{"formula": "MoSe₄", "sg": "P2₁, monoclinic", "xc": "r2SCAN+rVV10", "ΔE_f [eV atom⁻¹]": -0.4}
{"formula": "Y₂Cu₅Bi", "sg": "P6̄m2, hexagonal", "xc": "r2SCAN", "ΔE_f [eV atom⁻¹]": -0.2}
{"formula": "LaCoSi", "sg": "P4/nmm, tetragonal", "xc": "r2SCAN", "ΔE_f [eV atom⁻¹]": -0.6}
{"formula": "TaMn₂B₄", "sg": "Immm, orthorhombic", "xc": "r2SCAN", "ΔE_f [eV atom⁻¹]": -0.6}
{"formula": "GaP3N6", "sg": "P21/c", "xc": "r2SCAN+rVV10", "ΔE_f [eV atom⁻¹]": -0.5}
{"formula": "Mo2S3", "sg": "Fmm2", "xc": "rev-vdW-DF2", "ΔE_f [eV atom⁻¹]": -0.3, "measured": "Mo2S3 (P21/m): formation enthalpy -387 kJ/mol (298 K)"}
{"formula": "YHfGe₂N₅", "sg": "P2₁/m, monoclinic", "xc": "r2SCAN", "ΔE_f [eV atom⁻¹]": -0.9}
{"formula": "ScAs₃S₆", "sg": "P6₃, hexagonal", "xc": "r2SCAN+rVV10", "ΔE_f [eV atom⁻¹]": -0.6}
{"formula": "GaTa3N6", "sg": "P4/nmm", "xc": "r2SCAN", "ΔE_f [eV atom⁻¹]": -0.9}
{"formula": "Y₂Sc₃Ni₃", "sg": "Cmcm, orthorhombic", "xc": "r2SCAN", "ΔE_f [eV atom⁻¹]": -0.3}
{"formula": "GaMo₃N₅", "sg": "Cmcm, orthorhombic", "xc": "r2SCAN", "ΔE_f [eV atom⁻¹]": -0.5}
{"formula": "Y2Tc2O7", "sg": "Fd-3m", "xc": "HSE06", "ΔE_f [eV atom⁻¹]": -2.6}
{"formula": "alpha-Si3N4", "sg": "P31c", "xc": "r2SCAN", "ΔE_f [eV atom⁻¹]": -1.3, "measured": "formation enthalpy -828.7 kJ/mol (powder, 298.15 K, fluorine combustion calorimetry)"}
{"formula": "Ba₃Zn₃Bi₄", "sg": "Pnna, orthorhombic", "xc": "r2SCAN", "ΔE_f [eV atom⁻¹]": -0.7}
{"formula": "PtInS₄", "sg": "P3̄, trigonal", "xc": "r2SCAN+rVV10", "ΔE_f [eV atom⁻¹]": -0.5}
{"formula": "FeAlSb", "sg": "P3m1, trigonal", "xc": "r2SCAN+rVV10", "ΔE_f [eV atom⁻¹]": -0.1}